Simulation summary

tetragonal Co₈Pd (I4/mmm, tetragonal) | HSE06 (remark: doubtful: the cell isn't fully relaxed) | net magnetic moment: 1.79 μB/atom
tetragonal FeMn₂Ti₃ (P4/mmm, tetragonal), +3% biaxial (001) strain at constant perpendicular cell length | LDA | net magnetic moment: 0.14 μB/atom
monoclinic GaMoO₃ (P2₁/m, monoclinic) | rVV10 (remark: not the ground state) | net magnetic moment: 0.60 μB/atom
cubic GaCoRe₂ (F4̄3m, cubic), in the Mn₂CoGa lattice | r²SCAN | net magnetic moment: 0.46 μB/atom
orthorhombic Au₅Co (Cmmm, orthorhombic) | AM05 (remark: not the ground state; doubtful: it relaxed to a cell whose proportions differ from the given one's by over 8%) | net magnetic moment: 0.28 μB/atom
tetragonal AgEuTeF (P4/nmm, tetragonal), in the EuAgSeF lattice | LDA+U | net magnetic moment: 1.75 μB/atom
YCuMnGe2 (I-4m2), -1.5% uniaxial strain along [110] | HSE06 | net magnetic moment: 0.80 μB/atom
trigonal VHf₃C₂Si₂ (P3m1, trigonal) | HISS | net magnetic moment: 0.15 μB/atom
tetragonal AuAg₂MnS₄ (I4̄2m, tetragonal) | LDA | net magnetic moment: 0.25 μB/atom
tetragonal AlCuCo₂ (I4/mmm, tetragonal) | WC | net magnetic moment: 0.52 μB/atom
cubic GaMn (Pm3̄m, cubic) | HISS | net magnetic moment: 2.16 μB/atom
trigonal Mo₂VS₅Se (P3m1, trigonal), in the WMo₂S₅Se lattice | r²SCAN+D3(BJ) | net magnetic moment: 0.11 μB/atom
hexagonal Gd₂O₃ (P3̄m1, trigonal) | LDA | net magnetic moment: 2.80 μB/atom
cubic CoFeTiSi (F4̄3m, cubic), +1.5% biaxial (001) strain at constant perpendicular cell length | r²SCAN | net magnetic moment: 0.25 μB/atom; vs observed: unstrained CoFeTiSi (F-43m): saturation moment per atom = 0.3108 μB (magnetometry)
orthorhombic AgCoCaGe₂ (F222, orthorhombic) | HSE06 | net magnetic moment: 0.40 μB/atom
tetragonal CrLiBr₄ (I4̄, tetragonal) | r²SCAN | net magnetic moment: 0.00 μB/atom
orthorhombic CoCa₂O₃ (Immm, orthorhombic) | LDA | net magnetic moment: 0.22 μB/atom
tetragonal InPdNi₂ (P4/mmm, tetragonal) | r²SCAN | net magnetic moment: 0.21 μB/atom
Fe6AlGe (P4/mmm) | LDA (VWN) | net magnetic moment: 1.65 μB/atom
Mn2C (I4/mcm) | OFR2 | net magnetic moment: 1.24 μB/atom
tetragonal PtNi (P4/mmm, tetragonal), in the RuPt lattice | r²SCAN+SOC | net magnetic moment: 0.64 μB/atom; vs observed: unstrained PtNi (disordered, Fm-3m): saturation moment per atom = 0.25 μB (disordered, vibrating sample magnetometer)
tetragonal VAg₂CdS₄ (I4̄, tetragonal) | PBEsol | net magnetic moment: 0.12 μB/atom
rhombohedral RuLaSrBaO₆ (R3, rhombohedral), +3% axial strain along [112̄0] at fixed cross-section | r²SCAN+rVV10 (remark: not the ground state) | net magnetic moment: 0.30 μB/atom
orthorhombic Fe₄SbAs (Imma, orthorhombic) | BLYP | net magnetic moment: 1.46 μB/atom
tetragonal copper nitroprusside (CuFeC₅N₆O), (001) biaxial strain, ε = +2.4% | r²SCAN+rVV10 | net magnetic moment: 0.07 μB/atom
tetragonal EuGe₂ (I4/mmm, tetragonal) | PBEsol+U+SOC | net magnetic moment: 2.35 μB/atom
orthorhombic WTiSi₂O₈ (Imm2, orthorhombic) | PBEsol (remark: doubtful: two programs disagree under PBEsol) | net magnetic moment: 0.09 μB/atom
trigonal TiCrSi₃C₅ (P3m1, trigonal), (0001) biaxial strain, ε = +1% | r²SCANh | net magnetic moment: 0.20 μB/atom
zircon-type VDyO₄ | HISS | net magnetic moment: 0.83 μB/atom
cubic GaCoFeTi (F4̄3m, cubic), in the TiFeCoAl lattice | PBEsol | net magnetic moment: 0.00 μB/atom
trigonal Ni₂PtRu₃ (P3m1, trigonal) | PBEsol+SOC | net magnetic moment: 0.17 μB/atom
cubic AlRuSr₂O₆ (Fm3̄m, cubic), +1.5% biaxial (001) strain at constant perpendicular cell length | r²SCAN (remark: not the ground state) | net magnetic moment: 0.30 μB/atom